Q: What does r²SCAN give for GaAlS3 (#9)?
A: The V/N is 21.9 Å^3/atom.

Q: What does r²SCAN give for the (001) surface of Lu2Hf (C2/m)?
A: The surface energy γ is 1.35 J/m2.

Q: What does r²SCAN give for a CaBe2Ge2-type BaPt2As2(1 0 1) slab?
A: The electron work function is 4.36 eV.

Experiment gives RbScS2 (R-3m) a volume of 23.98 Å³/atom (293 K, diffraction).
Q: What does r2SCAN+rVV10 give for RbScS2 (R-3m)?
A: The V/N is 24.0 Å^3/atom.

Q: What does r²SCAN give for Ca4S3F2 (R-3m)?
A: The volumetric mass density is 2.74 g/cm3, the E_hull (compound itself excluded from the hull) is 22 meV per atom and the E_coh per atom is 5.14 eV per atom.

Task: estimate the r²SCAN result for an ordered LaCoGe0.5Si0.5(0 0 1) slab (#129) (spin polarisation off).
Answer: electron work function 2.24 eV

Task: estimate the GGA-PBE result for TiTcP (#189).
Answer: heat of formation -1.00 eV per atom

Q: What does VASP (PBEsol) give for zinc-doped GaAs with a dopant concentration of 10^20.7 cm⁻³, grown at 900 °C and anion share 0.9?
A: The decimal logarithm of the hole number density per cubic centimetre is 20.70, the log10 of the solubility limit in cm⁻³ is 20.82 and the chemical potential excess over saturation is -0.0878 eV.

Task: estimate the r2SCAN+rVV10 result for Ca4Bi2Te (Pbam).
Answer: V/N 34.8 Å^3/atom

Task: estimate the r²SCAN result for As2O5 (C2/c).
Answer: r2SCAN high-frequency relative permittivity 3.68

Task: estimate the r²SCAN result for Na4Zn2Sn3O10 (#8).
Answer: heat of formation -1.80 eV per atom

Task: estimate the DFT code (r2SCAN) result for niobium-doped WS2 with a dopant concentration of 10^20.52 cm⁻³, grown at 1100 °C and anion share 0.78 (remark: in holes, at the solubility limit).
Answer: log10 doping limit (cm⁻³) 20.86